Simulation summary

crystal & symmetry & case & measured & theory & remark & result \\
\hline
NbAlO$_{4}$ & P$\bar{4}$m2 & - & - & PBEsol & doubtful & electron band mass 0.68 mₑ \\
AgNiSi$_{4}$ & P4/mmm & at 6 gigapascals & - & MACE-MPA-0 (machine-learned potential) & - & volume 15 A^3/atom \\
PbC & R$\bar{3}$m & - & - & LDA & - & volume 20 A^3/atom \\
AlGaSb$_{2}$ & P$\bar{4}$m2 & - & - & rSCAN & doubtful: it includes the strain energy of another functional's geometry & ΔE relative to Cm -7.58 meV/atom \\
RhNb & Pmma & - & volume = 15.25 Å³/atom (diffraction) & PET-OMAD-S (machine-learned potential) & - & volume 15 A^3/atom \\
NbTa$_{2}$RuO$_{8}$ & Cmmm & - & - & PBEsol & - & E$_{form}$ -2.4 eV per atom \\
2H-SiC & - & wurtzite starting geometry & - & PBE & doubtful: it includes the strain energy of another functional's geometry & ΔE relative to R3m 3.48 meV/atom \\
BNO$_{4}$ & P3$_{1}$21 & - & - & HSE06@PBE & - & calculated bandgap 7.9 eV \\
Pb2SiN2Cl2 & C2/m & at 2 GPa & - & HSE06@PBE & - & calculated bandgap 3.1 eV \\
Ga$_{4}$InAs$_{5}$ & R3m & - & - & MACE-MPA-0 (machine-learned potential) & - & volume 25 A^3/atom \\
GaBAsSb & Pmm2 & - & - & PBEsol & - & volume 20 A^3/atom \\
ZnP$_{4}$ & P4$_{1}$2$_{1}$2 & - & - & PBEsol & - & orientationally averaged effective hole mass (harmonic average) 0.528 mₑ \\